First-principles data

Formula & Symmetry & System & measured & Functional & Result \\
\hline
YCuP & - & (11-20) film, about 8 Å thick (on the ordered crystal's own axes), with Co for the outermost Cu & - & DFT-HSE06 & calculated bandgap energy 0.00 eV \\
Mg$_{8}$Ag$_{6}$AlGa & I4/mmm, tetragonal & - & - & DFT-HSE06 & cell volume per atom 18.6 Å³ per atom \\
CsNa$_{2}$Bi & P$\bar{3}$m1, trigonal & - & - & PET-OMAD-S (machine-learned potential) & cell volume per atom 38.1 Å³ per atom \\
UAsS & P4/nmm & - & band gap 0 eV (a metal, no gap) & DFT-HSE06 & calculated bandgap energy 0.00 eV \\